Calculated properties

Within r²SCAN, L10 NiFe in No. 123 is found to have a net magnetic moment of 1.77 μB per atom. In the lab, Fe0.5Ni0.5 (alloy, Fm-3m) shows a saturation moment per atom of 1.56 μB (single crystal, 300 K, disordered, volume magnetization).

Within PBE+U, SbCrF7 in No. 11 is found to have a net magnetic moment of 0.00 μB per atom.

Fe7IrMnNi5 in P4mm was studied in r²SCAN, where its net magnetic moment equals 1.83 μB per atom.

BaFeO3 in No. 221 (ferromagnetic order) was studied in BLYP, where its net magnetic moment equals 0.74 μB per atom. Experimentally, BaFeO3 (cubic perovskite, Pm-3m) has a saturation moment per atom of 0.7 μB (powder, in a saturating field, magnetisation).

Within RPBE, Mo3FeN4 in No. 10 (ε = +3% along [010], all other strain components zero) is found to have a net magnetic moment of 0.37 μB per atom.

Rb2PdNi3O6 in No. 12 was studied in PBE+U, where its net magnetic moment equals 0.17 μB per atom.

Within r²SCAN, Ta3FeS6 in No. 182 (uniaxial strain ∥ [0001]: -1.5%) is found to have a net magnetic moment of 0.09 μB per atom.

Within PBE+U, NaLiV4O8 in No. 2 is found to have a net magnetic moment of 0.43 μB per atom.